First-principles data

* Ba2ErBiO6 in Fm-3m: DFT (PBEsol) volume 15.6 Å³/atom
* tetragonal MoRu2 in #139: DFT (PBEsol) volume 14.1 Å³/atom
* orthorhombic Pb4S3Se2Sn in #44: HSE12s+SOC volume 27.0 Å³/atom
* cubic AlCuIrNb in #216: HSE06 hybrid DFT volume 14.5 Å³/atom
* LuTaAs2 in P63/mmc: r2SCAN meta-GGA volume 19.8 Å³/atom
* K3PS4 in I-43m: DFT (PBEsol) volume 26.8 Å³/atom; vs experiment: K3PS4 (Pnma): volume 26.93 Å³/atom (diffraction)
* cubic AlGaN2Y6 in #225: DFT-LDA volume 20.3 Å³/atom
* tetragonal BaBiBrO2 in #107: r2SCAN meta-GGA volume 22.9 Å³/atom
* orthorhombic AgSeTeY in #35: optB88-vdW volume 27.2 Å³/atom
* orthorhombic AuLa4Ru in #65: PET-OMat-S (machine-learned potential) volume 35.7 Å³/atom
* orthorhombic ORb in #71: r2SCAN meta-GGA volume 22.2 Å³/atom
* rhombohedral Cd3Se2Te2Zn in #160: DFT (PBEsol) volume 29.5 Å³/atom